DFT results

According to DFT (PBEsol), Hf substituting for Sc (site 2 of 2) in Y2Sc4InN7 in R-3m (1 in 12) has a calculated largest spacing between adjacent energy levels near the Fermi level of 0.236 eV and a calculated HOMO-LUMO gap of 0.000 eV.
According to vdW-DF-cx, the (100) surface of Ga3PAs2 in C2 (17.8 Å film) has an ionization potential of 4.90 eV.
At the r2SCAN meta-GGA level, BaAgGa3 in I4mm, No. 107 shows an a of 4.537 Å, a unit cell dimension c of 11.17 Å, a ρ_calc of 6.560 g/cm^3, an average nearest-neighbor distance ⟨d_NN⟩ of 2.838 Å and a minimum nearest-neighbour distance of 2.677 Å.
At the DFT (PBEsol) level, the Ta5Pt(100) surface in C2/m, No. 12 (19.3 Å slab) shows a work function Φ of 4.29 eV.
According to r2SCAN meta-GGA, a neutral Pt-on-Y antisite defect in YRhPt2 in P4/mmm, No. 123 (cell size N_atoms = 32) has an electronic density of states near the Fermi level (within about 0.4 eV) of 0.854 states/eV per atom.
According to HSE06 hybrid DFT, Sb substituting for Zn (next to 3 S and 1 Te) in ordered ZnS0.25Se0.25Te0.5 in R3m, No. 160 (on 1 of 16 sublattice sites) (remark: doubtful: it includes the strain energy of another functional's geometry) has a substitutional energy of 2.72 eV.
According to HSE06 hybrid DFT, W substituting for Mn in a sheet of MgMn2O8 (1 in 6) (remark: doubtful: differences from other cells or methods may come from unequal k-meshes, smearings or other settings) has a calculated largest spacing between adjacent energy levels near the Fermi level of 2.086 eV, a calculated HOMO-LUMO gap of 1.080 eV and a max. atomic spin moment m_s of 0.643 Bohr magnetons.
According to r2SCAN meta-GGA, MoNi14Ga in P4/mmm, No. 123 has an a of 4.988 Å and a unit cell dimension c of 7.025 Å.
According to optPBE-vdW, the MnGe4Se5(110) surface in I4, No. 79 (12.3 Å slab) has an ionization potential of 4.46 eV.
At the r2SCAN meta-GGA level, EuBi2O4Br in P4/mmm, No. 123 shows an electronic density of states near the Fermi level (within about 0.4 eV) of 0.133 states/eV per atom, a spin polarisation near the Fermi level of 97.79 % and a max. atomic spin moment m_s of 6.060 Bohr magnetons.
According to HSE06 hybrid DFT, the (100) surface of CsTl2NbTe4 in I-42m (8.2 Å film) has an electron affinity of 3.57 eV.
At the PET-OMAD-S+D3(BJ) (machine-learned potential) level, ordered In0.2Al0.8P0.8As0.2 in R3m, No. 160 shows a V/N of 21.3 Å3/atom.
At the r²SCAN+D4 level, Br substituting for F in a sheet of copper(III) fluoride (on 1 of 24 sublattice sites) shows a substitutional energy of 1.60 eV.
According to r2SCAN meta-GGA, the Ra2TeH2(101) surface in I4/mmm, No. 139 (4.2 Å slab) has an electron affinity of 0.89 eV.
According to r2SCAN meta-GGA, the (010) surface of Ga2PSb in C2/m (7.3 Å film) has a work function Φ of 4.67 eV.
According to HSE06 hybrid DFT, the MgPbSnS3(11-20) surface in P3m1, No. 156 (4.0 Å slab) has an ionization potential of 5.53 eV.
At the DFT (PBEsol) level, magnesium orthogermanate in Fddd, No. 70 shows a V/N of 11.1 Å3/atom. In the lab, Mg2GeO4 (Fd-3m) shows a volume of 10.01 Å³/atom (diffraction).
At the DFT-LDA level, a neutral vacant Ag site in SrYAgSe3 in C2/m, No. 12 (cell size N_atoms = 36) shows a calculated largest spacing between adjacent energy levels near the Fermi level of 0.850 eV and a calculated HOMO-LUMO gap of 0.000 eV.
At the DFT (PBEsol) level, a (001) film of Y2Sb (about 8 Å thick, with Sc for the outermost Y) shows an average nearest-neighbor distance ⟨d_NN⟩ of 3.124 Å, a vertical height h between the lowest and highest atoms of 5.104 Å and a shortest interatomic distance between a substituted site and the remainder of the film of 3.125 Å.
At the r2SCAN meta-GGA level, the WPt5(10-10) surface in R32, No. 155 (8.3 Å slab) shows an electronic density of states near the Fermi level (within about 0.2 eV) of 0.787 states/eV per atom.
According to r²SCAN+SOC, the (10-10) surface of Zn3S2Se in P31m (11.5 Å film) has a calculated lowest direct band-gap energy E_dir of 2.720 eV.
According to DFT (PBEsol), CoAuSn4 in R-3m has a formation enthalpy of -0.14 eV/atom.
According to PET-OMat-S (machine-learned potential), a neutral vacant Mg site (site 1 of 2) in Mg3AgIn12 in P4/mmm, No. 123 (32-atom supercell, referenced to the pure elements) has a defect formation enthalpy ΔH_f of 0.45 eV.
According to DFT (PBEsol), the AgZnVO4(100) surface in I-4, No. 82 (10.1 Å slab) has an ionization potential of 6.89 eV.